Simulation summary

| compound | space group | functional | heat of formation [eV atom⁻¹] | measured |
|---|---|---|---|---|
| NaCdAs | P6$_{3}$mc, hexagonal | DFT-r2SCAN | -0.49 | - |
| TcFeRuSi | F$\bar{4}$3m, cubic | DFT-r2SCAN | -0.38 | - |
| Mn$_{6}$P$_{2}$Te$_{3}$ | Cmme, orthorhombic | r2SCAN+rVV10 | -0.53 | - |
| Rb$_{2}$PtHg | P$\bar{3}$m1, trigonal | DFT-r2SCAN | -0.22 | - |
| NiSnSb2S6 | P21/c | r2SCAN+rVV10 | -0.41 | - |
| Ga$_{7}$B$_{3}$ | C2/m, monoclinic | DFT-r2SCAN | 0.10 | - |
| NiAlAsSe | Pca2$_{1}$, orthorhombic | r2SCAN+rVV10 | -0.34 | - |
| CdC$_{2}$Br$_{2}$ | P$\bar{3}$m1, trigonal | r2SCAN+D4 | -0.61 | - |
| MnNi$_{2}$ | I4$_{1}$/amd, tetragonal | DFT-r2SCAN | -0.19 | - |
| LaCoO$_{3}$ | R$\bar{3}$c, rhombohedral | r2SCAN+U | -2.55 | formation enthalpy -1232 kJ/mol (powder, 298.15 K, acid solution calorimetry) |
| Ag$_{2}$TaSbO$_{6}$ | Pbca, orthorhombic | r2SCAN+rVV10 | -1.70 | - |
| Cu$_{2}$SiO$_{4}$ | I$\bar{4}$2m, tetragonal | r2SCAN+U | -1.71 | - |
| Ti$_{4}$C | R3m, rhombohedral | DFT-r2SCAN | -0.42 | - |
| MgSi5 | P21/m | DFT-r2SCAN | 0.02 | - |
| CaSc$_{5}$Ni$_{3}$P$_{3}$S$_{3}$ | Cmc2$_{1}$, orthorhombic | DFT-r2SCAN | -1.62 | - |
| SrInAlO$_{4}$ | Pnma, orthorhombic | r2SCAN+rVV10 | -2.79 | - |